## Ag2Ga2GeO6 in C2/m
B3LYP results
elastic Debye temperature: 363.3 K

## Al3CoIrNiZr3 in P-6
SOGGA results
formation energy: -0.72 eV per atom

## ordered AlP0.8Sb0.2 in Cm
DFT-LDA results
computed band gap: 0.65 eV

## Al2InSb4Sc in I-4
GGA-PBEsol results
volume: 31.9 Å³ per atom

## InSb in Cmcm, +3.6% biaxial strain in the (010) plane
DFT-LDA results
density of states within about 0.4 eV of the Fermi level: 0.457 states/eV per atom

## Ta3CuAl2 in P2/m
HLE17 results
density of states within about 0.2 eV of the Fermi level: 0.522 states/eV per atom

## BHg2LiSe4 in I-4
SG4 results
remark: doubtful
mean electronic relative permittivity: 9.777
long-wavelength refractive index (mean over directions): 3.127

## CdHgZnTe3 in Pmm2
PBEsol0 results
computed band gap: 1.63 eV

## HfLu2N3 in P-3m1, lattice fixed to that of Y2HfN3
HSE06 hybrid DFT results
lowest optical phonon at the zone centre (negative if imaginary): 89.80 cm⁻¹

## ordered Sc0.5Ga0.5N in P1
HSE06 hybrid DFT results
computed band gap: 3.89 eV

## ClFLuO6S2Sc in Pm
GGA-PBEsol results
mean electronic relative permittivity: 3.200
long-wavelength refractive index (mean over directions): 1.789

## HfNbCN in P4/mmm
GGA-PBEsol results
bulk modulus: 301 GPa

## Hg2MgPbS4 in I-42m
GGA-PBEsol results
electron effective mass: 0.38 electron masses

## Nb3Ta4Ti in P4/mmm
GGA-PBEsol results
lowest optical phonon at the zone centre (negative if imaginary): 39.52 cm⁻¹

## Cs2MoOBr5 in I4mm, -3% biaxial strain in the (001) plane
CHGNet 0.3.0 (machine-learned potential) results
remark: without LO-TO splitting
highest zone-center phonon: 832 cm⁻¹

## GeSbTe3 in P2_1/m, under 2 GPa
r²SCAN+rVV10 results
lattice constant a: 7.015 Å
lattice constant b: 4.062 Å
lattice constant c: 10.10 Å
density: 6.660 g/cm³
mean distance to the nearest neighbour: 2.863 Å
shortest distance from Te to its first shell of neighbours: 2.761 Å

## lithium peroxide (LiO) in C2/m, -1.2% [010] uniaxial strain
PET-OMat-S+D3(BJ) (machine-learned potential) results
volume: 8.6 Å³ per atom
expt.: unstrained LiO (P63/mmc): volume = 8.37 Å³/atom (diffraction)

## ZrAl3-type InPd3 in I4/mmm, (100) in-plane biaxial strain of +1%
r2SCAN meta-GGA results
energy relative to the unstrained cell: 1.791 meV/atom
mean in-plane stress, positive in tension: 1.717 GPa

## sodium bismuth fluoride (NaBiF4) in P4/mmm
AM05 results
computed smallest direct gap: 4.857 eV

## CdHg4STe4 in Imm2
PBEsol+D3(BJ) results
remark: without LO-TO splitting
highest zone-center phonon: 261 cm⁻¹

## RhV in P2/m
DFT-LDA results
remark: doubtful: it includes the strain energy of another functional's geometry
formation energy: -0.38 eV per atom

## NaZnCdGaO4 in I-4
PBEsol+U results
mean electronic relative permittivity: 4.227
long-wavelength refractive index (mean over directions): 2.056

## ordered Hf0.5Ti0.5O2 in I4_1md
PET-MAD-S 1.6 (machine-learned potential) results
volume: 11.5 Å³ per atom

## O9Sr3Y4 in R3
GAM results
remark: doubtful: it includes the strain energy of another functional's geometry
formation energy: -2.82 eV per atom

## CuSe6Y3 in P-1
DFT-LDA results
volume: 23.3 Å³ per atom

## Al5Mn in P-62m, +1.5% (0001) biaxial strain, out-of-plane dimension fixed
DFT-LDA results
lowest optical phonon at the zone centre (negative if imaginary): 165.2 cm⁻¹

## Mg5Sr in F-43m
rMS-RPBEl results
computed band gap: 0.00 eV

## FeCuN in P4/nmm, at 12 GPa
r2SCAN meta-GGA results
remark: without LO-TO splitting
highest zone-center phonon: 565 cm⁻¹

## Al9Co2Sr in P6/mmm
PET-OMat-S (machine-learned potential) results
volume: 17.7 Å³ per atom

## ordered Cd0.8Mg0.2Se0.2Te0.8 in I-4m2
HSE06 hybrid DFT results
lowest optical phonon at the zone centre (negative if imaginary): 31.30 cm⁻¹

## ordered Cd0.75Zn0.25Se in Cm
MACE-MPA-0 (machine-learned potential) results
formation energy: -0.65 eV per atom

## ordered PbS0.25Se0.5Te0.25 in R3m
r2SCAN meta-GGA results
computed smallest direct gap: 1.444 eV